GGA-PBEsol run on Cu4 Er1 In1 (F-43m), on the lattice of ErAuCu4 finished: magnetic moment = 0.45 μB/atom
HSE run on Ga1 Ni2 Pd1 (P4/mmm), -0.8% biaxial strain in the (110) plane (remark: doubtful: it relaxed to a cell whose proportions differ from the given one's by over 8%) finished: magnetic moment = 0.33 μB/atom
LDA run on Cr1 Ni5 (P4/mmm) finished: magnetic moment = 0.32 μB/atom
r²SCAN run on Ba2CuTeO6 (I4/mmm) finished: magnetic moment = 0.10 μB/atom
HSE run on Co5 Pt1 (Cmmm) finished: magnetic moment = 1.71 μB/atom
PBEsol+U run on BaVF6 (R-3m) finished: magnetic moment = 0.12 μB/atom
r²SCAN run on Ba1 Mn1 O1 S1 (P2_1/m), +1% biaxial strain in the (010) plane finished: magnetic moment = 0.00 μB/atom
r²SCAN run on Heusler MnNi2Sb (Fm-3m) finished: magnetic moment = 1.08 μB/atom [measured: saturation moment per atom 0.805 μB (low-temperature magnetization)]
GGA-PBEsol run on Mg1 Mn2 O3 (Immm), on the lattice of MgCu2O3 finished: magnetic moment = 1.52 μB/atom
AM05 run on Ce3 Ga1 N1 (Pm-3m) finished: magnetic moment = 0.34 μB/atom
HISS run on Ga1 Mn1 Zn1 (P4/nmm) finished: magnetic moment = 1.35 μB/atom
GGA-PBEsol run on Ti2Co3 (I4/mmm), on the lattice of Fe2Co3 finished: magnetic moment = 0.19 μB/atom